{"formula": "AlBNP", "sg": "P3m1", "xc": "r²SCAN+D3(BJ)-ATM", "V/N [Å³/atom]": 11}
{"formula": "In2HfWO7", "sg": "Cm", "xc": "LAK", "electronic density of states near the Fermi level (within about 0.4 eV) [states/eV per atom]": 0.354}
{"formula": "GeTi3O8", "sg": "P2/m", "xc": "optB88-vdW", "harmonic mean of the directional hole effective masses [m_0]": 2.073}
{"formula": "Cu3Sn4O12", "sg": "Im-3", "xc": "WC", "remark": "doubtful: it includes the strain energy of another functional's geometry", "ΔE_f [eV atom⁻¹]": -1.2}
{"formula": "CoAg", "sg": "P-6m2", "case": "uniaxial [1-100] strain of -3.6%, laterally clamped", "xc": "PBE", "electronic density of states near the Fermi level (within about 0.2 eV) [states/eV per atom]": 1.027, "average Fermi velocity [10⁵ m/s]": 3.218, "spin polarization ratio near the Fermi energy [%]": -72.22, "largest local spin magnetic moment μ_spin [μ_B]": 1.764}
{"formula": "rutile TiO2", "sg": "P42/mnm", "measured": "band gap 3.1 eV (rutile, bulk)", "xc": "PBE", "calculated band-gap energy [eV]": 1.9}
{"formula": "MoFeAl6", "sg": "C2/m", "case": "under biaxial strain of +2.4% in the (100) plane, other dimensions fixed", "xc": "PBEsol", "calculated band-gap energy [eV]": 0.0}
{"formula": "wurtzite-stannite Li2CdGeS4", "measured": "band gap 3.1 eV", "xc": "PBEsol", "calculated smallest valence-to-conduction band gap at the same k-point [eV]": 2.251}
{"formula": "Sr2TiRuO6", "sg": "I4/m", "case": "(001)-plane biaxial strain: +1.6%", "xc": "PBE", "calculated band-gap energy [eV]": 0.0}
{"formula": "Ga5AlN4P2", "sg": "P3m1", "case": "(0001)-plane biaxial strain: -3%", "xc": "PBE", "V/N [Å³/atom]": 14}
{"formula": "VPtTe4", "sg": "P2/m", "case": "at 8 GPa", "xc": "PBE", "electronic density of states near the Fermi level (within about 0.2 eV) [states/eV per atom]": 0.524, "spin polarization ratio near the Fermi energy [%]": 42.72, "largest local spin magnetic moment μ_spin [μ_B]": 1.779}
{"formula": "HfSSe", "case": "2D sheet", "xc": "LDA", "EA [eV]": 5.3}
{"formula": "ZnFeCoO4", "sg": "P4122", "xc": "PBE+U", "lattice constant a [Å]": 5.903, "lattice constant c [Å]": 8.336}
{"formula": "CuCoPtNi", "sg": "Pmmm", "case": "(100)-plane biaxial strain: +1.5%", "xc": "PET-OMat-S (machine-learned potential)", "V/N [Å³/atom]": 13}
{"formula": "V2S3Se", "sg": "P-6m2", "case": "under biaxial strain of +3% in the (0001) plane, other dimensions fixed", "xc": "PBE+D3(BJ)", "mean nearest-neighbour distance [Å]": 2.407, "shortest bond length from S to its first coordination sphere [Å]": 2.382, "maximum first-shell S–neighbour separation r_max [Å]": 2.385}
{"formula": "BaCu2Se2", "sg": "I4/mmm", "measured": "volume 21.52 Å³/atom (diffraction)", "xc": "PBE", "V/N [Å³/atom]": 22}
{"formula": "Sr2ZrHfO6", "sg": "I4/m", "case": "(110)-plane biaxial strain: +3%", "xc": "PBEsol", "V/N [Å³/atom]": 14}
{"formula": "PbZnSSe", "sg": "P3m1", "case": "-1.5% [1-100] uniaxial strain", "xc": "PBE0@PBE", "remark": "doubtful: the step to a band edge, which was taken from another method's bands, may not hold here", "calculated smallest valence-to-conduction band gap at the same k-point [eV]": 1.254}
{"formula": "Mg3La", "sg": "Fm-3m", "measured": "formation enthalpy -53.6 kJ/mol", "xc": "WC", "ΔE_f [eV atom⁻¹]": -0.1}
{"formula": "In3Al3Sb3PAs2", "sg": "Cm", "case": "at a pressure of 1.5 GPa", "xc": "PBE0", "calculated smallest valence-to-conduction band gap at the same k-point [eV]": 1.458}
{"formula": "ZnTe", "sg": "P63mc", "case": "relaxed from P63mc polymorph 1", "measured": "ZnTe (F-43m): volume 28.22 Å³/atom (diffraction)", "xc": "AM05", "V/N [Å³/atom]": 28}
{"formula": "Co4CdB4Pb", "sg": "Cmmm", "xc": "PET-OMat-S (machine-learned potential)", "V/N [Å³/atom]": 11}
{"formula": "δ-NbN", "measured": "Poisson's ratio 0.26 (sound velocity), Debye temperature 363 K (calorimetric, heat capacity); NbN (hexagonal epsilon-NbN, P63/mmc): longitudinal speed of sound 8.77 km/s (ceramic, 300 K, ultrasonic interferometry), transverse speed of sound 4.91 km/s (ceramic, 300 K, ultrasonic interferometry)", "xc": "r²SCAN", "Voigt-Reuss-Hill Poisson ratio ν_VRH": 0.340, "isotropic aggregate V_P [km s⁻¹]": 7.671, "polycrystalline transverse sound velocity [km s⁻¹]": 3.776, "elastic-constant Debye temperature T_D [K]": 567.4}
{"formula": "InGaSSe", "sg": "P3m1", "case": "under biaxial strain of +4.5% in the (0001) plane, other dimensions fixed", "xc": "HSE06@PBE", "remark": "doubtful: a single step from semilocal orbitals may not be sound here", "calculated band-gap energy [eV]": 0.6}